Computed values

r2SCAN+D3(BJ) gives orthorhombic NbO<sub>2</sub> in Fmm2 a volume of 12.5 A^3/atom. In experiments on NbO2 (I41/a), the volume is 11.68 Å³/atom (diffraction).

PBEsol predicts that NaCa3Ta4N8 in R-3m has a volume of 11.8 A^3/atom.

SCAN+rVV10 predicts that orthorhombic GaSCl in Amm2 (-0.75% equibiaxial strain in (001)) has a volume of 25.1 A^3/atom.

r2SCAN predicts that hexagonal SnInCu<sub>6</sub> in P-6m2 has a volume of 14.0 A^3/atom.

PBEsol gives orthorhombic Pt<sub>2</sub>Nb<sub>3</sub>Hf<sub>3</sub> in Pmm2 a volume of 17.9 A^3/atom.

PBEsol predicts that Pd6CuAuIn2 in P-1 has a volume of 15.4 A^3/atom.

PBEsol predicts that InGaSe2 in Imma has a volume of 22.4 A^3/atom.

r2SCAN predicts that cubic Ti<sub>3</sub>ZnLi<sub>2</sub>O<sub>8</sub> in P2<sub>1</sub>3 (+1.6% equibiaxial strain in (001)) has a volume of 10.5 A^3/atom.

r2SCAN+rVV10 predicts that monoclinic CrIBr<sub>2</sub> in C2 (alternating spin-up and spin-down (100) planes) has a volume of 29.7 A^3/atom.

r2SCAN predicts that tetragonal TiSr<sub>3</sub>GeO<sub>7</sub> in I4mm has a volume of 12.6 A^3/atom.

PBEsol gives cubic AlRuMnTi in F-43m (noncoplanar tetrahedral spin state) a volume of 13.3 A^3/atom.

r2SCAN predicts that rock-salt NbC in Fm-3m has a volume of 11.3 A^3/atom. When it is measured, the volume is 11.16 Å³/atom (diffraction).

HSE06 gives tetragonal Cu<sub>5</sub>Pt in P4/mmm a volume of 12.6 A^3/atom.

r2SCAN predicts that NaRuFeP2 in F222 (F222 order) has a volume of 14.5 A^3/atom.

r2SCAN predicts that tetragonal Fe<sub>2</sub>Ti<sub>5</sub>Ta in P-4m2 has a volume of 14.9 A^3/atom.

LDA predicts that CrCu2ZnN in P4/mmm (-1.5% biaxial strain in the (001) plane) has a volume of 10.6 A^3/atom.